formula  symmetry  system  theory  remark  result  lab value
AgAlSiTe2Se2  C2  ordering with C2 symmetry, 33% of pairs unlike  PBEsol  -  volume 27.2 Å³/atom  -
Sr3Ga2Cu2O5Se2  I4/mmm  uniaxially strained by -0.5% along [100]  r2SCAN  -  energy relative to the unstrained cell 0.127 meV/atom; uniaxial stress, positive in tension -0.522 GPa  -
La2BiTe  Pmmn  -  PBEsol  -  density of states within about 0.4 eV of the Fermi level 0.526 states/eV per atom; energy relative to the I41/amd order 3.945 meV/atom  -
Mo2CrMn3  R-3m  -  RPA@r2SCAN  doubtful: it includes the strain energy of another functional's geometry  formation energy 0.00 eV/atom  -
CrRh3  Pmmn  -  PBEsol+DMFT  -  largest lasting moment of a d shell in the paramagnet 0.604 μB; largest instantaneous moment of a d shell 2.245 μB; mass enhancement of the quasiparticles 1.349  -
LiAlZr2O6  Pmm2  -  r2SCAN  doubtful  hole mass (harmonic mean over directions) 1.809 m_e  -
Pt3Te2  R32  (11-20) biaxial strain, ε = +1.5%  N12-SX  -  theoretical band gap 0.00 eV  -
MgNb2S4  Pnnm  -  optB88-vdW  doubtful: it includes the strain energy of another functional's geometry  formation energy -1.52 eV/atom  -
Nb2Re2S7Te  Pm  +0.5% uniaxial strain along [010]  r2SCAN+rVV10  -  mean electron effective mass 1.44 m_e  -
Al2SSeTe  P1  ordering with P1 symmetry, 62% of pairs unlike  PBEsol  doubtful: it relaxed to a cell whose proportions differ from the given one's by over 8%  static dielectric constant 9.6  -
InAl2P2As  P3m1  -  PBEsol  -  volume 22.8 Å³/atom  -
NbRu  P4/nmm  -  r2SCAN  doubtful  mean Fermi velocity 2.986 10⁵ m/s  -
Ca2MnSbO6  C2/m  strained +2.4% in shear between [001] and [010]  r2SCAN+rVV10  not the ground state  net magnetic moment 0.40 μB/atom  -
In3Ga2N2Sb3  C2  -  PET-MAD-S 1.6 (machine-learned potential)  without LO-TO splitting  highest zone-center phonon frequency 547 cm-1  -
C9H3Cl2NO2S  C2/c  -  r2SCAN+D3(BJ)  -  theoretical band gap 2.86 eV  -
CoPd2  Cmcm  spins 90° spiral  HSE06  -  density of states within about 0.4 eV of the Fermi level 0.319 states/eV per atom; largest spin moment on one atom 2.525 μB; energy relative to the parallel start 52.13 meV per Co atom  -
K2CaI4  I4/mmm  -  LDA  doubtful: it includes the strain energy of another functional's geometry  formation energy -1.74 eV/atom  -
CsScCuF6  P312  -  r2SCAN  -  formation energy -3.15 eV/atom  -
MnCoNi6  Pmm2  -  LDA  -  theoretical band gap 0.00 eV  -
P2O3 (phosphorus trioxide)  Cmc2_1  -  PBEsol  -  volume 15.7 Å³/atom  P2O3 (P21/m): volume 16.60 Å³/atom (diffraction)
Ti4IrRh3As4  P-43m  at the lattice parameters of Hf4IrRh3As4  r2SCAN  -  mean distance to the nearest neighbour 2.618 Å; mean distance from the Ti site to its 4 nearest neighbours 2.620 Å  -
ordered Mg0.25Zn0.75O  Pm  -  PBEsol  without LO-TO splitting  highest zone-center phonon frequency 546 cm-1  -
LaAu  P6_3/mmc  -  PBEsol  -  formation energy -0.63 eV/atom  -
ScBiGa2O6  P-3  -  MACE-MPA-0 (machine-learned potential)  -  lowest optical phonon at the zone centre (negative if imaginary) 60.31 cm⁻¹  -